Q: What does PET-OMat-S (machine-learned potential) give for ferberite (FeWO4)?
A: The volume is 12 Å³/atom.
Experiment gives it a volume of 11.25 Å³/atom (diffraction).

Task: estimate the DFT (LDA) result for AlGeO3 (No. 162).
Answer: volume 12 Å³/atom